Simulation summary

According to r2SCAN+rVV10, VSrS₃ (space group P6₃/mmc) has a density of states within about 0.2 eV of the Fermi level of 0.513 states/eV per atom, a spin polarisation near the Fermi level of 89.70 % and a largest spin moment on one atom of 1.145 μB.
According to optB88-vdW, a free-standing 2D crystal of ordered Hf₀.₅Zr₀.₅SSe has a calculated band gap of 0.75 eV.
At the PBEsol level, GeSi11 (space group Pmm2) (+2% uniaxial strain along [010]) shows a lowest optical phonon at the zone centre (negative if imaginary) of 91.44 cm⁻¹.
Experimentally, ZrSrO3 (Pnma) has a volume of 13.79 Å³/atom (diffraction). At the SevenNet-l3i5 (machine-learned potential) level, ZrSrO₃ (space group Cmcm) shows a volume of 14.4 Å³/atom.
According to PBEsol, Sn₂Lu₂O₇ (space group C2/m) has a mean distance from the Sn site to its 4 nearest neighbours of 1.970 Å.
According to PBEsol, VBiPb₂O₆ (space group P4/mmm) (remark: not the ground state) has a formation energy of -1.41 eV/atom.
At the WC level, Ni₃Co₄Fe₇ (space group P4/mmm) shows a density of states within about 0.4 eV of the Fermi level of 1.013 states/eV per atom, a spin polarisation near the Fermi level of -69.46 % and a largest spin moment on one atom of 2.736 μB.
At the LDA level, VTiCN (space group R3m) shows a formation energy of -1.45 eV/atom.
According to PET-OMAD-S (machine-learned potential), ordered CdSnAs₀.₅P₁.₅ (space group Pc) has a transverse speed of sound in a polycrystal of 2.289 km/s and an elastic Debye temperature of 257.7 K.
According to rSCAN, rock-salt YSe (space group Fm-3m) (remark: without LO-TO splitting) has a highest zone-center phonon of 206 cm-1.
At the WC level, L12 Al₃Lu (remark: doubtful) shows a mean Fermi velocity of 7.235 10⁵ m/s.
According to PBE, AlGa₃In₂N₆ (space group Cm) has a hole mass (harmonic mean over directions) of 0.344 m_e.
When unstrained Cu2Mg (Fd-3m) is measured, the volume is 14.42 Å³/atom (diffraction). At the PET-MAD-S 1.6 (machine-learned potential) level, Cu₂Mg (space group I4/mmm) (uniaxial [100] strain of +1.5%) shows a volume of 13.9 Å³/atom.
At the HSE06@PBE level, a free-standing 2D crystal of PbSnSSe (under an in-plane biaxial strain of +1.5%) shows a calculated smallest direct gap of 1.845 eV.
At the r2SCAN level, Mg₅Ge₃H (space group I4/mcm) shows a density of states within about 0.4 eV of the Fermi level of 0.225 states/eV per atom.
At the r2SCAN+rVV10 level, ordered Mg₀.₅Zn₀.₅O (space group R-3m) shows a hole mass (harmonic mean over directions) of 1.185 m_e.